Simulation summary

1. Pb3Zr2TiO9 (Amm2), at 2 GPa: PBE0 calculated E_g 4.65 eV
2. orthorhombic FeNi₃ (Pmmm, No. 47): GGA-PBEsol calculated E_g 0.00 eV
3. trigonal ordered Mg₀.₃₇₅Zn₀.₆₂₅O (P3m1, No. 156): HSE06@PBE calculated E_g 2.92 eV
4. rhombohedral KLiTa₂O₆ (R3, No. 146), +2.4% biaxial strain in the (0001) plane, other dimensions held: rev-vdW-DF2 calculated E_g 2.78 eV
5. elemental silicon (Si): DFT-LDA calculated E_g 0.45 eV [expt.: band gap = 1.1 eV (crystalline)]
6. monoclinic La₂Lu₂N₃F₃ (Pm, No. 6), +1% biaxial strain in the (001) plane: HSEsol calculated E_g 2.15 eV
7. monoclinic In₃P₂As (Cm, No. 8), Cm order with 50% unlike pairs: HSE06@PBE calculated E_g 0.93 eV
8. In2GaP2Bi (P3m1), -0.5% biaxial strain in the (0001) plane: MS2 calculated E_g 0.00 eV
9. tetragonal ordered AlP₀.₂₅Sb₀.₇₅ (P-4m2, No. 115), +3% shear strain between [001] and [110]: HSE06@PBE calculated E_g 1.33 eV
10. 3R-WS2 (R3m), at 1 GPa: optB88-vdW calculated E_g 0.97 eV [expt.: WS2 (3R, R3m) at ambient pressure: optical gap = 2.07 eV]
11. tetragonal VAu₄ (I4/m, No. 87), +2.4% biaxial strain in the (110) plane: DFT-LDA calculated E_g 0.00 eV
12. trigonal VNbN₂ (P3m1, No. 156), at 3 GPa: revPBE calculated E_g 0.00 eV
13. chalcopyrite magnesium silicon nitride (I-42d, No. 122), -3.6% biaxial strain in the (001) plane, other dimensions held: HSE06@PBE calculated E_g 4.81 eV [expt.: unstrained MgSiN2 (Pna21): band gap = 5.6 eV (X-ray emission and absorption)]
14. TaNbW2 (P2/m), +1% biaxial strain in the (001) plane: GGA-PBE calculated E_g 0.00 eV
15. tetragonal NaMgAs (P4/nmm, No. 129), at 1 GPa: GW (G0W0 from LDA) calculated E_g 1.76 eV
16. γ-cesium tin tribromide: LAK calculated E_g 2.89 eV
17. rhombohedral Mg₂AlNbO₆ (R3, No. 146), R3 order with 23% unlike pairs: HSE06@PBE calculated E_g 5.69 eV
18. trigonal CdZnSSe (P3m1, No. 156): HSE calculated E_g 1.73 eV [expt.: Cd0.5Zn0.5S0.5Se0.5 (wurtzite, P63mc): band gap = 2.45 eV (film, 300 K, optical transmission)]
19. GaN5O14 (I-4), at 3 GPa: r2SCAN+D3(BJ) calculated E_g 2.33 eV
20. pyrargyrite (silver orthothioantimonite), -2.4% biaxial strain in the (0001) plane: GGA-PBEsol calculated E_g 0.31 eV [expt.: unstrained Ag3SbS3 (pyrargyrite, R3c): band gap = 1.8 eV]
21. Ba3HfSn2O9 (P4/mmm), -0.5% uniaxial strain along [110]: DFT-LDA calculated E_g 1.31 eV
22. Ti2IrNiSi2 (Pmn21): r²SCAN calculated E_g 0.00 eV
23. trigonal Hg₆S₃Te₂Se (P31m, No. 157), on the lattice of Cd6S3Te2Se: GGA-PBE calculated E_g 0.00 eV
24. monoclinic In₂AlP₂As (Cm, No. 8), +2% uniaxial strain along [010]: GW (G0W0 from PBE) calculated E_g 1.56 eV
25. orthorhombic WMo₃Se₄Te₄ (Imm2, No. 44): HSE calculated E_g 1.16 eV
26. rhombohedral NaYAsBr (R3m, No. 160), at 6 GPa: DFT-LDA calculated E_g 1.51 eV
27. muriate of potash (KCl): r²SCAN calculated E_g 5.84 eV [expt.: band gap = 8.4 eV (rocksalt)]
28. cubic aluminium nitride (AlN) (F-43m, No. 216), on the lattice of GaN: DFT-LDA calculated E_g 3.17 eV [expt.: unstrained AlN (zinc blende, F-43m): band gap = 5.34 eV (indirect)]
29. CsInCl4 (P42/nmc), -2.25% biaxial strain in the (001) plane, other dimensions held: HSE06@PBE calculated E_g 5.12 eV
30. monoclinic Ga₂AlAs₂Sb (Cm, No. 8), +2.25% shear strain between [001] and [010]: r2SCAN+rVV10 calculated E_g 0.40 eV
31. monoclinic RuIr₂Co (C2/m, No. 12), -1.6% biaxial strain in the (001) plane: GGA-PBE calculated E_g 0.00 eV
32. hexagonal germanium monoselenide (GeSe) (P6₃mc, No. 186), at 2 GPa: GGA-PBE calculated E_g 0.63 eV [expt.: GeSe (Pnma) at ambient pressure: band gap = 1.0 eV (single crystal, optical absorption)]